Crystal & Space group & Case & Method & Remark & Calculated energy gap [eV] & measured \\
\hline
Ga3AlP4 & Cm & - & r2SCAN+rVV10 & - & 1.72 & - \\
Bi3GaSe3Te3 & - & two-dimensional structure, same cell size and shape as Bi3SbSe3Te3 & HSE06 hybrid DFT & - & 1.12 & - \\
ZrSiCSn & P3m1 & on the lattice of PbSiCSn & DFT-LDA & - & 0.00 & - \\
WSSe & P-6m2 & P-6m2 ordering, 5% unlike pairs & HSE06 hybrid DFT & - & 1.07 & WSSe (P3m1): optical gap = 1.84 eV (film, 1 layer, photoluminescence band centre) \\
MgSnO3 & R3m & - & LDA+SOC & - & 0.00 & MgSnO3 (phase not stated): optical gap = 3.38 eV (film, direct allowed, spray-deposited from 1:1 Mg:Sn solution, annealed at 500 C, Tauc plot) \\
Sc2InAlN4 & P2/m & -1% biaxial strain in the (001) plane & HSE06 hybrid DFT & - & 2.54 & - \\
In2SeS & R3m & under an applied pressure of 2 GPa & HSE06@PBE & - & 1.04 & - \\
Re2MoO9 & P4/mmm & +4.5% biaxial strain in the (110) plane & DFT-LDA & - & 0.00 & - \\
cubic perovskite PbSnO3 & Pm-3m & - & B3PW91 & - & 3.00 & PbSnO3 (Fd-3m): band gap = 2.8 eV (powder, UV-vis diffuse reflectance) \\
K2CuAs & Cmcm & biaxial ε∥ = -0.75%, (001) plane & PBE0 & - & 2.42 & - \\
ScYAl2O6 & P-3m1 & - & DFT-LDA & - & 3.87 & - \\
HgInGaSe4 & Aem2 & under an applied pressure of 2 GPa & HSE06@PBE & - & 1.10 & - \\
In3GaAsSb3 & Pmm2 & strained +5.4% in shear between [100] and [010] & PW91 & - & 0.00 & - \\
PdS2 & - & two-dimensional structure & HSE06@PBE & - & 2.06 & - \\
W4MnFeB4 & P4/m & - & DFT-LDA & - & 0.00 & - \\
Li2SO4 & Cmcm & - & DFT (PBEsol) & - & 6.15 & - \\
Pb5Ga3 & Pmmm & - & DFT (PBE) & - & 0.00 & - \\
Hf5TaN6 & Amm2 & - & DFT-LDA & - & 0.00 & - \\
HfSSe & P3m1 & - & r2SCAN+D3(BJ) & - & 0.68 & - \\
La2MnSnO6 & C2/m & +2% uniaxial strain along [100] & AM05 & - & 0.47 & - \\
CdZnS2 & R3m & -1.5% biaxial strain in the (10-10) plane & GLLB-SC & - & 2.66 & - \\
Sr2PbSnO6 & I4/m & - & PBE0 & - & 2.71 & - \\
NbWO5 & Amm2 & biaxial ε∥ = -1.2%, (001) plane & DFT-LDA & - & 0.00 & - \\
LiSbO2 & P4mm & - & GW (G₀W₀@PBE) & - & 2.45 & - \\
FePSe3 & R-3 & - & vdW-DF-cx & doubtful: the gap is so narrow that the bands may be crossed or inverted & 0.02 & optical gap = 1.3 eV (at an unstated temperature, on a bulk crystal) \\
Cd4Zn2S3Se3 & P3m1 & - & r2SCAN meta-GGA & - & 1.23 & - \\
high-temperature Ru2Ge3 & - & under biaxial strain of +1.5% in the (001) plane, other dimensions fixed & HSE06@PBE & - & 0.75 & unstrained Ru2Ge3 (tetragonal (high-temperature), P-4c2): band gap = 0.34 eV (high-temperature phase, from resistivity, resistivity vs temperature) \\
SnC & P63mc & - & DFT-LDA & - & 0.78 & - \\
SnS & - & two-dimensional structure & HSE03 & - & 1.74 & - \\
L12 MnPt3 & Pm-3m & moments aligned ferromagnetically & DFT (PBEsol) & - & 0.00 & - \\
SrPbTi2O6 & I-42m & -0.5% biaxial strain in the (001) plane & DFT (PBEsol) & - & 1.81 & Pb0.5Sr0.5TiO3 (alloy): optical gap = 3.55 eV (film) \\
L10 NiFe & - & biaxial ε∥ = +2%, (001) plane & DFT-LDA & - & 0.00 & - \\